[r2SCAN meta-GGA] Ta₃WTi₂C₆ (P-1): near-Fermi-level density of states (DOS, window half-width ≈ 0.4 eV) = 0.325 states/eV per atom
[HSE06 hybrid DFT] ilmenite-type ZnTiO₃, vanadium-on-zinc substitution, 12.5% V-doped: cell length a = 5.070 Å, lattice constant c = 13.93 Å, average bond length at the dopant site (6 nearest neighbors) = 2.119 Å, ΔV/V (per-atom volumes) = 0.211 %
[r2SCAN meta-GGA] MgNi (P6₃/mmc), neutral Cᵢ defect, simulation box of 36 atoms: near-Fermi-level density of states (DOS, window half-width ≈ 0.4 eV) = 0.606 states/eV per atom
[MACE-MPA-0 (machine-learned potential)] Pt₃In₈Ga (Pm-3m): VRH shear modulus G = 26.19 GPa, Young's modulus (Voigt–Reuss–Hill average) = 69.55 GPa, C11 = 97.86 GPa, C12 = 51.97 GPa, C44 = 28.61 GPa, ν_H = 0.328
[HSE06 hybrid DFT] BaIrCu (C2/m), Ca_{Ba} defect, 1 out of 12: near-Fermi-level density of states (DOS, window half-width ≈ 0.4 eV) = 0.278 states/eV per atom
[r2SCAN meta-GGA] EuIn4, (110) film, about 9 Å thick, with Mg for the outermost In (remark: doubtful): near-Fermi-level density of states (DOS, window half-width ≈ 0.2 eV) = 0.429 states/eV per atom
[GGA-PBEsol] ordered Hg₀.₂₅Zn₀.₇₅Te (Cm), (010) surface, film thickness 4.4 Å: theoretical band gap = 1.93 eV
[PET-OMat-S+D3(BJ) (machine-learned potential)] chalcopyrite AgGaSe₂ (I-42d), Cu_{Ga} defect, 1 out of 8: energy of substitution = 1.85 eV
[RS-DDH] BaBS3 (P1), Y substituting for Ba (10-fold site), 1 in 6: theoretical largest energy gap near the Fermi level = 1.942 eV, theoretical electronic gap between occupied and empty levels = 0.985 eV, M_tot per cell = 1 μB, maximum atom-resolved spin moment = 0.114 μB
[r²SCAN+D4] AgNCO (R-3), neutral C vacancy, 24-atom cell, from the pure elements: E_f = 0.48 eV
[r2SCAN meta-GGA] Ti2GaC MAX phase (P63/mmc), Ag substituting for Ti, 1 in 16: energy of substitution = 4.17 eV
[r²SCAN+rVV10] NiC₂N₂S₂ (C2/m): maximum atom-resolved spin moment = 1.490 μB [measured: ordered moment = 1.75 μB (for Ni, at 1.5 K, by neutron diffraction, on a powder)]
[r²SCAN+SOC] PtSn4-type IrSn₄, (010) surface, film thickness 5.7 Å: electron work function = 4.27 eV
[DFT-LDA] AgAl5 (P-3m1), Pb substituting for Al (site 1 of 3), 1 in 20: near-Fermi-level density of states (DOS, window half-width ≈ 0.4 eV) = 0.384 states/eV per atom
[PET-OMat-S (machine-learned potential)] Sc₆Bi₂Se₁₁S (Pm): cell volume per atom = 24.3 Å3/atom
[MN15] geikielite (MgTiO₃) (R-3), Ge_{O} defect, 1 out of 24: theoretical electronic gap between occupied and empty levels = 3.428 eV
[r2SCAN meta-GGA] Ba₄SnGeO₈ (Pm): hole effective mass m_h* harmonically averaged over directions = 1.228 m0, mixing enthalpy with respect to Ama2 Ba₂GeO₄ and Ama2 Ba₂SnO₄ = 5.808 meV per atom
[HISS] IrZn₂Ge (P6₃/mmc), (0001) surface, film thickness 12.3 Å (remark: doubtful: it includes the strain energy of another functional's geometry): γ_surf = 1.18 J/m^2
[GGA-PBEsol] MnCu2Ga (Fm-3m), (110) surface, 8.3 Å film: electron work function = 4.58 eV
[r2SCAN meta-GGA] CsTlO₂ (R-3m), neutral V_{Tl} defect, simulation box of 28 atoms: M_tot per cell = 3 μB, maximum atom-resolved spin moment = 0.329 μB
[PBEsol+SOC] NaCl-type PuSb, (001) surface, film thickness 12.3 Å: electron work function = 4.14 eV
[WC] In (P4132), (001) surface, 8.1 Å film (remark: doubtful: it includes the strain energy of another functional's geometry): γ_surf = 0.43 J/m^2 [measured: In (I4/mmm): mean surface energy = 0.63 J/m² (generally measured just below melting point)]
[r2SCAN meta-GGA] Ni₆Ga₈Al (R-3), (10-11) surface, film thickness 11.1 Å: mean nearest-neighbour distance = 2.378 Å, slab thickness d between the centres of the outermost atoms = 10.17 Å, minimum interatomic distance = 2.315 Å
[OFR2] AlB₂ (P6/mmm): near-Fermi-level density of states (DOS, window half-width ≈ 0.4 eV) = 0.126 states/eV per atom
[HSE06 hybrid DFT] ordered In₀.₆Al₀.₄P (Cm), (010) surface, film thickness 4.0 Å: electron affinity χ = 3.41 eV
[r2SCAN meta-GGA] CuO (P4₂/mmc), vanadium-on-copper substitution, 1 out of 16 (remark: doubtful: the cells may be in different spin or electronic states, so their differences needn't come from the stated change): near-Fermi-level density of states (DOS, window half-width ≈ 0.4 eV) = 0.219 states/eV per atom
[MS1] Sc₂Si₃ (Fdd2), (100) surface, film thickness 6.7 Å: electron work function = 3.48 eV
[r2SCAN meta-GGA] VB₃ (C2/m), (001) surface, film thickness 11.0 Å: mean nearest-neighbour distance = 1.836 Å, slab thickness d between the centres of the outermost atoms = 9.344 Å, minimum interatomic distance = 1.699 Å
[GGA-PBEsol] Ag₃Te₂ (P-42₁m), (001) surface, film thickness 10.2 Å: γ_surf = 0.30 J/m^2
[r2SCAN meta-GGA] CaNbBi₂O₈ (Cmmm), (010) surface, film thickness 7.1 Å: electron work function = 6.16 eV
[r²SCAN+D3(BJ)] monoclinic In₂Ge₂O₇, Nb_{In} defect, 1 out of 6 (remark: doubtful: the moment doesn't fit the electron count, so bands are partly filled on this k-mesh): M_tot per cell = 1.081 μB, maximum atom-resolved spin moment = 0.495 μB
[r2SCAN meta-GGA] Al₄N₃P (P3m1), Te_{P} defect, 1 out of 4: cell length a = 3.239 Å, lattice constant c = 11.09 Å, average bond length at the dopant site (4 nearest neighbors) = 2.605 Å, ΔV/V (per-atom volumes) = 1.239 %